Simulation summary

We ran PET-MAD-S 1.6 (machine-learned potential) on Zr2AgGa intermetallic (space group P4/mmm) and found that its polycrystalline shear modulus in the Voigt-Reuss-Hill approximation is 32.36 GPa, its VRH Young's modulus is 87.67 GPa, its stiffness matrix element C11 is 127.1 GPa, its stiffness matrix element C12 is 81.98 GPa, its stiffness matrix element C13 is 91.34 GPa and its stiffness matrix element C33 is 120.5 GPa.
We ran DFT (LDA) on K2AuSb (space group Cmcm) and found that its polycrystalline shear modulus in the Voigt-Reuss-Hill approximation is 9.91 GPa, its VRH Young's modulus is 26.03 GPa, its Voigt-Reuss-Hill Poisson ratio ν_VRH is 0.313, its longitudinal wave velocity of the polycrystalline aggregate is 2.602 km s⁻¹ and its polycrystalline shear wave velocity is 1.358 km s⁻¹.
When the copper zinc germanide Cu4ZnGe2 (space group P4/mmm) is calculated with PET-OMat-S (machine-learned potential), the polycrystalline shear modulus in the Voigt-Reuss-Hill approximation is 28.33 GPa, the VRH Young's modulus is 77.60 GPa, the stiffness matrix element C11 is 161.9 GPa, the stiffness matrix element C12 is 46.99 GPa, the stiffness matrix element C13 is 86.80 GPa and the stiffness matrix element C33 is 126.2 GPa.
We ran DFT-PBEsol on the calcium aluminum bismuth oxide Ca2AlBiO6 (space group R3) and found that its polycrystalline shear modulus in the Voigt-Reuss-Hill approximation is 59.21 GPa, its VRH Young's modulus is 154.1 GPa, its stiffness matrix element C11 is 239.9 GPa, its stiffness matrix element C12 is 117.0 GPa and its stiffness matrix element C13 is 73.07 GPa.
We ran PET-OMAD-S (machine-learned potential) on the magnesium lead sulfide Mg2PbS3 (space group P-3m1) and found that its polycrystalline shear modulus in the Voigt-Reuss-Hill approximation is 41.58 GPa, its VRH Young's modulus is 103.3 GPa, its stiffness matrix element C11 is 115.0 GPa, its stiffness matrix element C12 is 39.73 GPa, its stiffness matrix element C13 is 41.68 GPa and its stiffness matrix element C33 is 126.5 GPa.
When KSr2Ca3 intermetallic (space group P4/mmm) is calculated with PET-MAD-S 1.6 (machine-learned potential), the polycrystalline shear modulus in the Voigt-Reuss-Hill approximation is 6.99 GPa, the VRH Young's modulus is 17.21 GPa, the stiffness matrix element C11 is 24.61 GPa, the stiffness matrix element C12 is -1.57 GPa, the stiffness matrix element C13 is 8.09 GPa and the stiffness matrix element C33 is 18.21 GPa.
When the scandium titanium nitride ScTiN (space group P3m1) is calculated with PET-OMAD-S (machine-learned potential), the polycrystalline shear modulus in the Voigt-Reuss-Hill approximation is 77.45 GPa, the VRH Young's modulus is 193.3 GPa, the stiffness matrix element C11 is 261.8 GPa, the stiffness matrix element C12 is 62.97 GPa, the stiffness matrix element C13 is 52.04 GPa and the stiffness matrix element C33 is 292.3 GPa.
When CdZnSi2SbP3 (space group P1) is calculated with SevenNet-l3i5 (machine-learned potential), the polycrystalline shear modulus in the Voigt-Reuss-Hill approximation is 25.83 GPa, the VRH Young's modulus is 68.31 GPa, the ω_max(Γ) of the simulation cell is 421.8 cm⁻¹, the mixing energy relative to CdZnSi2P4 and CdZnSi2Sb4 in the I-4 structure is 26.10 meV atom⁻¹, the Voigt-Reuss-Hill Poisson ratio ν_VRH is 0.322 and the longitudinal wave velocity of the polycrystalline aggregate is 4.887 km s⁻¹.
We ran PET-OMAD-S (machine-learned potential) on TaRu2Ti intermetallic (space group Fm-3m) and found that its polycrystalline shear modulus in the Voigt-Reuss-Hill approximation is 76.67 GPa, its VRH Young's modulus is 207.1 GPa, its stiffness matrix element C11 is 316.3 GPa, its stiffness matrix element C12 is 188.9 GPa, its stiffness matrix element C44 is 86.78 GPa and its Voigt-Reuss-Hill Poisson ratio ν_VRH is 0.351.
When MoCo8 intermetallic (space group I4/mmm) is calculated with PET-OMat-S (machine-learned potential), the polycrystalline shear modulus in the Voigt-Reuss-Hill approximation is 95.94 GPa, the VRH Young's modulus is 243.7 GPa, the stiffness matrix element C11 is 338.1 GPa, the stiffness matrix element C12 is 46.79 GPa, the stiffness matrix element C13 is 141.8 GPa and the stiffness matrix element C33 is 252.2 GPa.
When Mg3BiI3 (space group Pm) is calculated with PET-OMat-S (machine-learned potential), the polycrystalline shear modulus in the Voigt-Reuss-Hill approximation is 4.95 GPa, the VRH Young's modulus is 12.89 GPa, the Voigt-Reuss-Hill Poisson ratio ν_VRH is 0.301, the longitudinal wave velocity of the polycrystalline aggregate is 2.168 km s⁻¹, the polycrystalline shear wave velocity is 1.156 km s⁻¹ and the elastic Debye temperature θD is 110.3 K.
We ran MACE-MPA-0 (machine-learned potential) on the osmium indium oxide OsInO4 (space group P2_1/c) and found that its polycrystalline shear modulus in the Voigt-Reuss-Hill approximation is 66.25 GPa, its VRH Young's modulus is 175.9 GPa, its ω_max(Γ) of the simulation cell is 628.4 cm⁻¹, its Voigt-Reuss-Hill Poisson ratio ν_VRH is 0.328, its longitudinal wave velocity of the polycrystalline aggregate is 5.547 km s⁻¹ and its polycrystalline shear wave velocity is 2.809 km s⁻¹.
When Zn8SnGe3O16 (space group Cm) is calculated with MACE-MPA-0 (machine-learned potential), the polycrystalline shear modulus in the Voigt-Reuss-Hill approximation is 50.24 GPa, the VRH Young's modulus is 135.3 GPa, the ω_max(Γ) of the simulation cell is 704.7 cm⁻¹, the mixing energy relative to Zn2GeO4 and Zn2SnO4 in the Imma structure is 2.344 meV atom⁻¹, the Voigt-Reuss-Hill Poisson ratio ν_VRH is 0.347 and the longitudinal wave velocity of the polycrystalline aggregate is 6.053 km s⁻¹.
When TaMoSi3C5 (space group R3m) is calculated with PET-OMat-S (machine-learned potential), the polycrystalline shear modulus in the Voigt-Reuss-Hill approximation is 82.86 GPa, the VRH Young's modulus is 217.8 GPa, the stiffness matrix element C11 is 338.1 GPa, the stiffness matrix element C12 is 111.1 GPa, the stiffness matrix element C13 is 118.1 GPa and the stiffness matrix element C33 is 392.0 GPa.
We ran PET-OMat-S (machine-learned potential) on Mg2Ni4AsP3 (space group Amm2) and found that its polycrystalline shear modulus in the Voigt-Reuss-Hill approximation is 28.33 GPa, its VRH Young's modulus is 78.89 GPa, its ω_max(Γ) of the simulation cell is 474.3 cm⁻¹, its Voigt-Reuss-Hill Poisson ratio ν_VRH is 0.392, its longitudinal wave velocity of the polycrystalline aggregate is 5.462 km s⁻¹ and its polycrystalline shear wave velocity is 2.301 km s⁻¹.
We ran PET-OMat-S (machine-learned potential) on the silver zinc indium selenide AgZnInSe3 (space group Cm) and found that its polycrystalline shear modulus in the Voigt-Reuss-Hill approximation is 16.68 GPa, its VRH Young's modulus is 44.78 GPa, its Voigt-Reuss-Hill Poisson ratio ν_VRH is 0.342, its longitudinal wave velocity of the polycrystalline aggregate is 3.603 km s⁻¹, its polycrystalline shear wave velocity is 1.765 km s⁻¹ and its elastic Debye temperature θD is 196.4 K.
When Li2AlInSe4 (space group I-4) is calculated with PET-OMAD-S (machine-learned potential), the polycrystalline shear modulus in the Voigt-Reuss-Hill approximation is 14.79 GPa, the VRH Young's modulus is 38.95 GPa, the stiffness matrix element C11 is 47.75 GPa, the stiffness matrix element C12 is 25.79 GPa, the stiffness matrix element C13 is 30.93 GPa and the stiffness matrix element C33 is 49.68 GPa.
We ran SevenNet-l3i5 (machine-learned potential) on HfTaMoRu intermetallic (space group P4mm) and found that its polycrystalline shear modulus in the Voigt-Reuss-Hill approximation is 31.53 GPa, its VRH Young's modulus is 89.37 GPa, its stiffness matrix element C11 is 253.4 GPa, its stiffness matrix element C12 is 177.4 GPa, its stiffness matrix element C13 is 154.4 GPa and its stiffness matrix element C33 is 184.3 GPa.
We ran SevenNet-0 (machine-learned potential) on the hafnium selenide Hf3Se (space group Cmcm) (remark: doubtful: it relaxed to a cell whose proportions differ from the given one's by over 8%) and found that its polycrystalline shear modulus in the Voigt-Reuss-Hill approximation is 35.29 GPa, its VRH Young's modulus is 96.09 GPa, its Voigt-Reuss-Hill Poisson ratio ν_VRH is 0.361, its longitudinal wave velocity of the polycrystalline aggregate is 3.653 km s⁻¹, its polycrystalline shear wave velocity is 1.701 km s⁻¹ and its elastic Debye temperature θD is 207.0 K.
When Sc2GeS (space group R-3m) is calculated with PET-OMat-S (machine-learned potential), the polycrystalline shear modulus in the Voigt-Reuss-Hill approximation is 38.03 GPa, the VRH Young's modulus is 98.14 GPa, the stiffness matrix element C11 is 111.2 GPa, the stiffness matrix element C12 is 55.46 GPa, the stiffness matrix element C13 is 59.56 GPa and the stiffness matrix element C33 is 134.1 GPa.
We ran MACE-MPA-0 (machine-learned potential) on the lutetium tantalum oxide Lu6TaO12 (space group R-3) and found that its polycrystalline shear modulus in the Voigt-Reuss-Hill approximation is 69.41 GPa, its VRH Young's modulus is 181.3 GPa, its stiffness matrix element C11 is 242.8 GPa, its stiffness matrix element C12 is 114.5 GPa, its stiffness matrix element C13 is 99.91 GPa and its stiffness matrix element C33 is 288.6 GPa.
We ran PET-OMAD-S (machine-learned potential) on the iron arsenide FeAs2 (space group Pnnm) (at p = 8 GPa) and found that its polycrystalline shear modulus in the Voigt-Reuss-Hill approximation is 77.34 GPa, its VRH Young's modulus is 203.0 GPa, its Voigt-Reuss-Hill Poisson ratio ν_VRH is 0.312, its longitudinal wave velocity of the polycrystalline aggregate is 5.913 km s⁻¹, its polycrystalline shear wave velocity is 3.088 km s⁻¹ and its elastic Debye temperature θD is 426.4 K. As measured, FeAs2 (Pnnm) at ambient pressure has a Debye temperature of 510 K (single crystal, calorimetric, specific heat).
When Ag2CdGeSe3Te (space group Cm) is calculated with DFT-PBEsol, the polycrystalline shear modulus in the Voigt-Reuss-Hill approximation is 14.47 GPa, the VRH Young's modulus is 39.64 GPa, the Voigt-Reuss-Hill Poisson ratio ν_VRH is 0.369, the longitudinal wave velocity of the polycrystalline aggregate is 3.444 km s⁻¹, the polycrystalline shear wave velocity is 1.567 km s⁻¹ and the elastic Debye temperature θD is 175.4 K.
When the aluminum indium telluride AlIn3Te4 (space group Pm-3m) is calculated with PET-OMAD-S (machine-learned potential), the polycrystalline shear modulus in the Voigt-Reuss-Hill approximation is 19.25 GPa, the VRH Young's modulus is 50.85 GPa, the ω_max(Γ) of the simulation cell is 129.0 cm⁻¹, the mixing energy relative to InTe and AlTe in the Fm-3m structure is 25.40 meV atom⁻¹, the Voigt-Reuss-Hill Poisson ratio ν_VRH is 0.321 and the longitudinal wave velocity of the polycrystalline aggregate is 3.338 km s⁻¹.